Simulation summary

monoclinic SnPtS4 (P2/m, no. 10), atomically thin sheet, number of layers: 1 by HSE06 => calculated minimum direct band gap 2.656 eV
wurtzite ZnTe by HSE06@PBE => calculated minimum direct band gap 1.938 eV [measured: ZnTe (P63mc): band gap = 2.3 eV (nanostructure, micro-photoluminescence of single nanowires at room temperature)]
GeSb2Te4, Bi incorporated on the Sb sublattice (Bi_Sb) (site 1 of 2) in a sheet, 1 of 8 replaced by HSE06@PBE (remark: doubtful) => electron affinity (EA) 4.0 eV
Zn2Mn3O8 (P63mc) by HSE06 => calculated maximum gap around the Fermi energy 2.995 eV, calculated gap between the highest occupied and lowest unoccupied levels 2.995 eV, maximum site-projected spin moment 2.972 Bohr magnetons